DFT results

GGA-PBEsol run on CuAu-ordered InGaSb2 [P-4m2] (remark: doubtful: the run may have ended in a false, metastable or unconverged electronic or spin state) finished: shear modulus (Hill average) = 22.59 GPa, Young's modulus (Hill average) = 58.35 GPa, elastic constant C11 = 76.87 GPa, elastic constant C12 = 27.33 GPa, Poisson's ratio (Hill average) = 0.292, Vickers hardness (empirical estimate) = 3.411 GPa
HSE06@PBE run on rhombohedral GaAlO3 [R-3], (0001) biaxial strain, ε = +0.8% finished: calculated band gap = 5.3 eV; vs measured: GaAlO3 (alloy, R-3c): band gap = 6.45 eV (film, XPS energy-loss onset)
rSCAN run on monoclinic TaSbO5 [Pm] (remark: doubtful: it includes the strain energy of another functional's geometry) finished: formation energy = -2.2 eV per atom
r2SCAN meta-GGA run on HfTi5N6 [P-1], +2.4% biaxial strain in the (100) plane, other dimensions held finished: mean distance to the nearest neighbour = 2.111 Å, shortest distance from Hf to its first shell of neighbours = 2.182 Å, longest distance from Hf to its first shell of neighbours = 2.219 Å
PBE+D3(BJ) run on trigonal Nb2O3Se [P3m1], biaxially strained by +3% in the (0001) plane, cell otherwise fixed finished: density of states within about 0.2 eV of the Fermi level = 0.998 states/eV per atom, energy relative to the unstrained cell = 31.02 meV/atom, mean in-plane stress, positive in tension = 11.33 GPa
GGA-PBEsol run on trigonal CsTlSnF6 [P3m1] finished: volume = 19 Å³ per atom
GGA-PBE run on monoclinic Ge5Si3 [Cm], -1% [010] uniaxial strain finished: longest distance from Si to its first shell of neighbours = 2.457 Å
GGA-PBEsol run on LaAl2Ge2 [P-3m1], +1.5% biaxial strain in the (0001) plane, other dimensions held finished: lowest optical phonon at the zone centre (negative if imaginary) = 96.83 cm⁻¹
DFT-LDA run on PbHgS2 [P3m1] finished: formation energy = -0.3 eV per atom
MACE-MPA-0+D3(BJ) (machine-learned potential) run on orthorhombic AlB3N2P2 [Pmm2] finished: formation energy = -0.2 eV per atom
PET-OMat-S (machine-learned potential) run on hexagonal TiMoN2 [P-6] finished: volume = 11 Å³ per atom
GGA-PBE run on orthorhombic CrGeTe2 [Pnnm], (001) biaxial strain, ε = +1.6% finished: density of states within about 0.2 eV of the Fermi level = 0.260 states/eV per atom, spin polarisation near the Fermi level = 97.56 %, largest spin moment on one atom = 3.451 μB, energy relative to the unstrained cell = 2.679 meV/atom, mean in-plane stress, positive in tension = 1.169 GPa